{"formula": "Y2ScAg", "sg": "P4/mmm", "case": "(110) surface, 9.9 Å film", "xc": "r²SCAN", "WF [eV]": 2.94}
{"formula": "rhombohedral KInCl3", "sg": "R3, No. 146", "xc": "SevenNet-l3i5 (machine-learned potential)", "G_VRH [GPa]": 4.11, "Young's modulus (Voigt–Reuss–Hill average) [GPa]": 11.15, "single-crystal elastic constant C11 [GPa]": 20.42, "single-crystal elastic constant C12 [GPa]": 14.62, "single-crystal elastic constant C13 [GPa]": 9.18, "single-crystal elastic constant C33 [GPa]": 14.63}
{"formula": "monoclinic La2YScO6", "sg": "P2_1/c, No. 14", "xc": "r²SCAN", "E_f [eV per atom]": -3.85}
{"formula": "monoclinic Ti6C5", "sg": "C2/m, No. 12", "xc": "PBEsol", "cell volume per atom [Å^3/atom]": 10.8}
{"formula": "monoclinic NbMo3S7Se", "sg": "Cm, No. 8", "xc": "LDA", "average DOS within approximately ±0.4 eV of the Fermi level [states/eV per atom]": 0.307}
{"formula": "rhombohedral PtPdAgB", "sg": "R3m, No. 160", "case": "neutral B vacancy (V_B), 28-atom cell, from the pure elements", "xc": "HSE06", "remark": "doubtful: it includes the strain energy of another functional's geometry", "E_f [eV]": 0.61}
{"formula": "trigonal Ta4Nb5", "sg": "P-3m1, No. 164", "case": "Mn substitutional on Ta (Mn_Ta) (next to 8 Nb), 1 in 16", "xc": "r²SCAN+rVV10", "remark": "doubtful: it includes the strain energy of another functional's geometry", "substitutional energy [eV]": 0.51}
{"formula": "hexagonal Ti2Si3", "sg": "P6_3/mmc, No. 194", "case": "W substitutional on Ti (W_Ti), 1 in 16", "xc": "mBEEF", "average DOS within approximately ±0.4 eV of the Fermi level [states/eV per atom]": 0.518}
{"formula": "cubic Hf3VN4", "sg": "Pm-3m, No. 221", "xc": "PBEsol", "remark": "not the ground state", "cell volume per atom [Å^3/atom]": 10.9}
{"formula": "HgSe", "sg": "Pmmn", "case": "(001) surface, 12.8 Å film", "xc": "r²SCAN", "WF [eV]": 4.82}
{"formula": "monoclinic ZrSnPtSe3Te3", "sg": "Cm, No. 8", "xc": "GAM", "average DOS within approximately ±0.4 eV of the Fermi level [states/eV per atom]": 0.297}
{"formula": "Cu3Zn", "sg": "C2/m", "case": "neutral Cu vacancy (site 3 of 3), 32-atom cell", "xc": "vdW-DF-C09", "average DOS within approximately ±0.4 eV of the Fermi level [states/eV per atom]": 0.271}
{"formula": "orthorhombic Zr2Pd2Au", "sg": "Cmcm, No. 63", "xc": "r²SCAN+D3(BJ)-ATM+SOC", "remark": "doubtful: it includes the strain energy of another functional's geometry", "E_f [eV per atom]": -0.73}
{"formula": "KCO2H", "sg": "Cmcm", "case": "(010) surface, 10.2 Å film", "xc": "r²SCAN", "E_vac − E_CBM [eV]": 2.18}
{"formula": "monoclinic SrCaSn2Te4", "sg": "P2/m, No. 10", "case": "Ge substitutional on Sn (Ge_Sn) (site 1 of 2), 1 in 8", "xc": "r²SCAN0", "calculated widest DOS gap near the Fermi level E_F [eV]": 2.395, "calculated ε(lowest unoccupied) − ε(highest occupied) [eV]": 2.395}
{"formula": "MgMn2Cl6", "sg": "C2/m", "case": "sheet, 1 layer", "xc": "vdW-DF2", "remark": "not the ground state", "cleavage energy E_cl [J/m2]": 0.20}
{"formula": "tetragonal Mg2Rh5NiB2", "sg": "P4/mbm, No. 127", "case": "neutral Ni vacancy (V_Ni), 40-atom cell", "xc": "r²SCAN+rVV10", "average DOS within approximately ±0.4 eV of the Fermi level [states/eV per atom]": 0.516, "spin polarization near E_F [%]": -18.02, "maximum local spin moment [Bohr magnetons]": 1.034}
{"formula": "hexagonal Zr3Mn3Ge2Si", "sg": "P-62m, No. 189", "xc": "HSE06", "average DOS within approximately ±0.2 eV of the Fermi level [states/eV per atom]": 0.265, "spin polarization near E_F [%]": 6.41, "maximum local spin moment [Bohr magnetons]": 3.615}
{"formula": "perovskite rubidium calcium hydride", "xc": "PET-OMat-S+D3(BJ) (machine-learned potential)", "K_0 [GPa]": 26}
{"formula": "tetragonal Sc2InN3", "sg": "I4/mmm, No. 139", "xc": "r²SCAN", "cell volume per atom [Å^3/atom]": 11.8}
{"formula": "monoclinic La3Cu2Zn7", "sg": "C2/m, No. 12", "case": "(100)-oriented surface, 13.2 Å film", "xc": "HSE06", "average DOS within approximately ±0.2 eV of the Fermi level [states/eV per atom]": 0.471}
{"formula": "Pb8S4Te3Se", "case": "sheet", "xc": "PBEsol", "calculated energy band gap [eV]": 1.05}
{"formula": "tetragonal LaY2In", "sg": "I-4m2, No. 119", "case": "(100)-oriented surface, 4.8 Å film", "xc": "r²SCAN", "WF [eV]": 2.74}
{"formula": "Zr2AgIn", "sg": "P4/mmm", "case": "(110) surface, 6.6 Å film", "xc": "HSE06", "WF [eV]": 3.90}
{"formula": "tetragonal Ti3Ru8Al5", "sg": "I4mm, No. 107", "xc": "r²SCAN+D3(BJ)", "average DOS within approximately ±0.4 eV of the Fermi level [states/eV per atom]": 0.633}
{"formula": "rhombohedral Ti2Pd2Sn", "sg": "R-3m, No. 166", "case": "(0001)-oriented surface, 14.2 Å film", "xc": "WC", "average DOS within approximately ±0.2 eV of the Fermi level [states/eV per atom]": 0.879, "spin polarization near E_F [%]": 29.46, "maximum local spin moment [Bohr magnetons]": 0.445}
{"formula": "π-phase Mg3FeAl9Si5", "xc": "r²SCAN", "unit-cell parameter a [Å]": 6.589, "lattice constant c [Å]": 7.832, "measured": "a = 6.64, c = 7.92 Å (diffraction)"}
{"formula": "monoclinic Pd4CuIn", "sg": "C2/m, No. 12", "case": "(010)-oriented surface, 7.6 Å film", "xc": "HSE06", "WF [eV]": 4.71}
{"formula": "monoclinic TaNb3N4O4", "sg": "C2, No. 5", "xc": "PBEsol", "mean high-frequency relative permittivity": 8.717, "mean long-wavelength refractive index": 2.952}
{"formula": "Ti2Ni", "sg": "Fd-3m", "case": "Ga substituting for Ni, 1 in 8", "xc": "r²SCAN", "unit-cell parameter a [Å]": 11.30, "average bond length at the dopant site (12 nearest neighbors) [Å]": 2.737, "relative change in volume per atom [%]": 1.417}
{"formula": "hexagonal TiCoAl", "sg": "P-62m, No. 189", "case": "(10-10)-oriented surface, 8.0 Å film", "xc": "PBEsol+DMFT", "highest long-lived on-site d-electron moment in the paramagnetic (PM) phase [Bohr magnetons]": 0.268, "instantaneous d-shell moment (maximum over sites) [Bohr magnetons]": 1.652, "quasiparticle mass renormalization": 1.353}
{"formula": "orthorhombic Nb2Pd", "sg": "Fmmm, No. 69", "case": "W substitutional on Nb (W_Nb), 1 in 18", "xc": "r²SCAN+SOC", "remark": "doubtful: it includes the strain energy of another functional's geometry", "substitutional energy [eV]": 0.44}